Ti₄PAsBiSb (P2/m), (001) biaxial strain, ε = -1.5% by HSE06 -> density of states within about 0.2 eV of the Fermi level 0.430 states/eV per atom, energy relative to the unstrained cell 4.905 meV/atom, mean in-plane stress, positive in tension -2.644 GPa
Sr2PdCu (R3m), -2% biaxial strain in the (11-20) plane by AM05 -> density of states within about 0.2 eV of the Fermi level 0.655 states/eV per atom, mean Fermi velocity 4.641 10⁵ m/s
LaYPtGe (Amm2) by PBEsol -> density of states within about 0.2 eV of the Fermi level 0.561 states/eV per atom, mean Fermi velocity 2.998 10⁵ m/s, shear modulus (Hill average) 32.18 GPa, Young's modulus (Hill average) 85.79 GPa, Drude plasma energy (mean over directions) 2.674 eV, resistivity times mean free path, ρλ (mean over directions) 29.61 10⁻¹⁶ Ω m²
W₆PtAg (Pm3̄) by r2SCAN+rVV10 -> density of states within about 0.2 eV of the Fermi level 0.846 states/eV per atom
Mn₃Pt (Pm3̄m) by MVS -> density of states within about 0.2 eV of the Fermi level 0.798 states/eV per atom, mean Fermi velocity 3.596 10⁵ m/s, spin polarisation near the Fermi level -20.84 %, largest spin moment on one atom 3.402 μB; vs experiment: ordered moment = 3 μB (for Mn, give or take 0.3, at 77 K, by neutron diffraction, on a powder)
Co2AlSi (P4/mmm) by LAK -> density of states within about 0.2 eV of the Fermi level 0.249 states/eV per atom, mean Fermi velocity 6.723 10⁵ m/s, spin polarisation near the Fermi level 47.94 %, largest spin moment on one atom 0.779 μB
Y₂Ni₂Al (Immm) by PBEsol+SOC -> density of states within about 0.2 eV of the Fermi level 0.742 states/eV per atom
MgNb₂Ni₃ (P4/mmm), (001) biaxial strain, ε = -0.8% by HSEsol -> density of states within about 0.2 eV of the Fermi level 0.416 states/eV per atom, energy relative to the unstrained cell 1.497 meV/atom, mean in-plane stress, positive in tension -2.470 GPa
RhAl3 (P63/mmc), on the lattice of CoAl3 by MS-B86bl -> density of states within about 0.2 eV of the Fermi level 0.197 states/eV per atom
MoRuIrO6 (P3m1), -0.5% biaxial strain in the (0001) plane by PBEsol+U -> density of states within about 0.2 eV of the Fermi level 0.269 states/eV per atom, spin polarisation near the Fermi level 5.87 %, largest spin moment on one atom 1.883 μB
Ni5Sb (Cmmm) by r²SCAN -> density of states within about 0.2 eV of the Fermi level 1.223 states/eV per atom
ZnNbCu4 (F-43m) by r2SCAN-L -> density of states within about 0.2 eV of the Fermi level 0.841 states/eV per atom